Q: What does r2SCAN meta-GGA give for Ca₅(BO₃)₃F in Cm?
A: The atomic volume is 12.6 A^3/atom.
Experimentally, it has a volume of 12.59 Å³/atom (diffraction).

Task: estimate the r2SCAN meta-GGA result for Sr₅Mn₂N₆ in C2/c.
Answer: atomic volume 17.0 A^3/atom

Task: estimate the r2SCAN meta-GGA result for Ag4TeSe2 in P1.
Answer: atomic volume 23.4 A^3/atom

Q: What does r2SCAN meta-GGA give for LiSrGaN2 in C2/m?
A: The atomic volume is 13.0 A^3/atom.
As measured, LiSrGaN2 (C2/m) has a volume of 13.00 Å³/atom (diffraction).

Q: What does r2SCAN meta-GGA give for SrLaAu3 in Cmcm?
A: The atomic volume is 26.4 A^3/atom.

Q: What does r2SCAN+rVV10 give for Pb₄Te₃Se in P2/c?
A: The atomic volume is 32.8 A^3/atom.

Q: What does r2SCAN+rVV10 give for Hg₄SeS₃ in Pmn2₁?
A: The atomic volume is 26.4 A^3/atom.

Task: estimate the r2SCAN meta-GGA result for HoFe₂Al in R3̄m.
Answer: atomic volume 16.2 A^3/atom